PBE+U gives SrCo2Ge2O8 in P1 a volume of 15.7 Å³/atom. RPBE predicts that TiRuP in P-62m (under 2 GPa pressure) has a volume of 13.9 Å³/atom. rVV10 predicts that rock-salt ZrC has a volume of 13.3 Å³/atom. Experiment gives it a volume of 12.98 Å³/atom (298 K, diffraction). PBE predicts that AlNi in R-3m has a volume of 12.6 Å³/atom. As measured, AlNi (Pm-3m) has a volume of 11.96 Å³/atom (diffraction). SevenNet-l3i5 (machine-learned potential) gives RuNi2Ge in Fm-3m a volume of 12.7 Å³/atom. PBE predicts that ordered In0.25Ga0.75P in R3m (uniaxial [1-100] strain of +2.4%) has a volume of 22.5 Å³/atom. PBEsol gives ZrSi in Cmmm a volume of 17.5 Å³/atom. In the lab, ZrSi (Cmcm) shows a volume of 17.49 Å³/atom (diffraction). r2SCAN gives rock-salt HfN in Fm-3m a volume of 11.5 Å³/atom. As measured, it has a volume of 11.53 Å³/atom (diffraction). r2SCAN predicts that KCdSb in P4/nmm (uniaxial [110] strain of +0.75%) has a volume of 32.3 Å³/atom. MACE-MPA-0 (machine-learned potential) gives La2NiO4 in I4/mmm a volume of 15.0 Å³/atom. In the lab, it shows a volume of 13.61 Å³/atom (diffraction). PET-OMAD-S (machine-learned potential) predicts that ordered Ga0.5Al0.5N in P3m1 (+2% (0001) biaxial strain) has a volume of 11.3 Å³/atom. PET-OMat-S (machine-learned potential) gives PtNi3Si4 in P4mm a volume of 12.5 Å³/atom. LDA gives cubic perovskite BaCrO3 in Pm-3m (remark: not the ground state) a volume of 11.3 Å³/atom. SevenNet-l3i5 (machine-learned potential) gives Sc6GaN7 in Immm (-1% (001) biaxial strain) a volume of 11.2 Å³/atom. rev-vdW-DF2 gives TaSi3C2Ge2 in P3m1 a volume of 14.9 Å³/atom. PBEsol predicts that CoFe in P-6m2 (remark: doubtful) has a volume of 9.8 Å³/atom. Measurements on CoFe (Pm-3m) find a volume of 11.66 Å³/atom (diffraction).